{"compound": "orthorhombic SrCaRu2O6", "space_group": "Imm2", "system": "uniaxially strained by +2% along [100]", "method": "SevenNet-l3i5 (machine-learned potential)", "mean atomic volume [Å^3/atom]": 12.3}
{"compound": "cubic VS2", "space_group": "Pa-3", "system": "-2% (001) biaxial strain", "method": "DFT-PBEsol", "mean atomic volume [Å^3/atom]": 15.5}
{"compound": "tetragonal NiCu3As2", "space_group": "P-4m2", "method": "MACE-MPA-0 (machine-learned potential)", "ΔHf [eV per atom]": -0.05}
{"compound": "rhombohedral RbPF6", "space_group": "R-3", "method": "DFT-PBEsol", "G_VRH [GPa]": 6.76, "VRH Young's modulus [GPa]": 17.30, "c11 [GPa]": 22.35, "c12 [GPa]": 6.56, "c13 [GPa]": 6.87}
{"compound": "In2Ga3P5", "space_group": "R3m", "method": "GFN1-xTB (tight binding)", "mean atomic volume [Å^3/atom]": 23.7}
{"compound": "rutile TiO2", "space_group": "P42/mnm", "system": "uniaxially strained by +2% along [001]", "measured": "unstrained TiO2 (P42/mnm): volume = 10.38 Å³/atom (diffraction)", "method": "Buckingham (force field)", "mean atomic volume [Å^3/atom]": 10.2}
{"compound": "CaTiCd4Sb4", "space_group": "P2/m", "method": "rSCAN", "magnetic moment [μ_B/atom]": 0.19}
{"compound": "orthorhombic MgCdHg3Se5", "space_group": "Imm2", "method": "PET-OMat-S (machine-learned potential)", "minimum optical phonon frequency ω_min at the Γ point (imaginary modes negative) [cm-1]": 22.71}
{"compound": "zinc-blende CdTe", "space_group": "F-43m", "system": "+2.4% uniaxial strain along [111]", "method": "bond-order (force field)", "E_strain [meV atom⁻¹]": 3.065, "applied uniaxial stress (σ > 0 for tension) [GPa]": 1.212}
{"compound": "w-AlN", "measured": "bulk modulus = 220 GPa (wurtzite)", "method": "MACE-MPA-0 (machine-learned potential)", "bulk elastic modulus [GPa]": 176}
{"compound": "AuGaSSe", "system": "sheet", "method": "DFT-PBEsol", "remark": "doubtful", "work function Φ [eV]": 4.75}
{"compound": "LiHAs2O6", "space_group": "R32", "method": "PBE+D3(BJ)", "ΔHf [eV per atom]": -1.12}
{"compound": "MnFePtPd", "space_group": "P4mm", "method": "DFT-PBEsol", "D_calc [g/cc]": 12.28, "mean NN distance [Å]": 2.615, "length of lattice vector a [Å]": 3.163, "length of lattice vector c [Å]": 5.575, "mean bond length between the Pd site and its 14 nearest neighbours [Å]": 2.823}
{"compound": "trigonal MgZnAsI", "space_group": "P3m1", "method": "DFT-PBEsol", "electron effective mass m* [m0]": 0.16}
{"compound": "tetragonal BaCaTiSnO6", "space_group": "I-4", "system": "with the lattice vectors of SrCaTiSnO6", "method": "revPBE", "electron effective mass m* [m0]": 0.73}
{"compound": "hexagonal RhCo3Al10", "space_group": "P63/mmc", "method": "DFT-PBE", "ΔHf [eV per atom]": -0.50}
{"compound": "hexagonal Cu3Sn", "space_group": "P63/mmc", "method": "DFT-PBEsol", "density of electronic states g(E) within roughly 0.2 eV on either side of the Fermi level [states/eV per atom]": 0.271}
{"compound": "orthorhombic ordered Si0.5Ge0.5O2", "space_group": "Cmmm", "method": "DFT-PBE", "remark": "doubtful", "bulk elastic modulus [GPa]": 237}
{"compound": "rock-salt EuO", "system": "uniaxially strained by -0.5% along [111]", "measured": "unstrained EuO (rock salt, Fm-3m): ordered moment = 6.9 μB (for Eu)", "method": "PBE+U", "largest atomic spin magnetic moment [μ_B]": 6.847}
{"compound": "SnTiWTe6", "space_group": "Cm", "method": "revPBE", "density of electronic states g(E) within roughly 0.2 eV on either side of the Fermi level [states/eV per atom]": 0.495}
{"compound": "InGa4N5", "space_group": "I-4m2", "method": "PET-OMAD-S+D3(BJ) (machine-learned potential)", "G_VRH [GPa]": 84.44, "VRH Young's modulus [GPa]": 218.4, "c11 [GPa]": 317.1, "c12 [GPa]": 66.84, "c13 [GPa]": 142.5, "c33 [GPa]": 245.9}
{"compound": "rhombohedral NaSbF4", "space_group": "R-3m", "method": "DFT-PBE", "remark": "doubtful", "electron effective mass m* [m0]": 1.39}
{"compound": "B3 BeSe", "measured": "band gap = 4.2 eV", "method": "AM05", "calculated electronic band gap [eV]": 2.55}
{"compound": "GeSi5", "space_group": "Pmma", "system": "-2.4% uniaxial strain along [010]", "method": "PET-MAD-S 1.6 (machine-learned potential)", "mean atomic volume [Å^3/atom]": 20.3}